Q: What does HSEsol give for BTe [#164]?
A: The calculated direct band gap is 3.487 eV.

Task: estimate the r²SCAN result for LaSF [#194].
Answer: calculated direct band gap 2.342 eV
As measured, LaSF (P4/nmm) has a band gap of 2.71 eV (powder, diffuse reflectance).

Task: estimate the PBEsol result for BeCd3Se4 [R3m].
Answer: calculated direct band gap 0.783 eV

Task: estimate the DD-r2SCANH result for orthorhombic InAlGa2P4 [Amm2] (constrained to the InAlGa2As4 lattice).
Answer: calculated direct band gap 1.724 eV

Q: What does rev-vdW-DF2 give for SnO$_2$ [#61] (+0.5% (001) biaxial strain)?
A: The calculated direct band gap is 0.855 eV.
Experimentally, SnO2 (P42/mnm) has a band gap of 3.6 eV (n-type).

Task: estimate the HSE06 result for Ga$_4$CdP$_4$Se [#160] (constrained to the CdGa$_4$As$_4$Se lattice).
Answer: calculated direct band gap 1.491 eV

Q: What does HSE06 give for orthorhombic perovskite InYO$_3$ (at 4.5 GPa)?
A: The calculated direct band gap is 4.500 eV.

Task: estimate the HSE06 result for Rb3MoO3F3 [R3, no. 146].
Answer: calculated direct band gap 5.685 eV

Q: What does MN12-SX give for PbAg$_2$SrCl$_6$ [#148] (uniaxial strain ε = -1.5% along [1$\bar{1}$00])?
A: The calculated direct band gap is 4.758 eV.

Q: What does HSE06 give for In2AlN3 [P3m1] (-0.5% uniaxial strain along [0001])?
A: The calculated direct band gap is 1.397 eV.

Q: What does evGW0@r2SCAN give for CuK$_4$RbO$_2$S [#123]?
A: The calculated direct band gap is 3.067 eV.

Q: What does PBEsol+U give for ZnCdSe$_2$ [#31]?
A: The calculated direct band gap is 0.821 eV.
Measurements on ZnCdSe2 (alloy, F-43m) find a band gap of 2.1 eV (experimental value quoted from Adachi's 2009 compilation).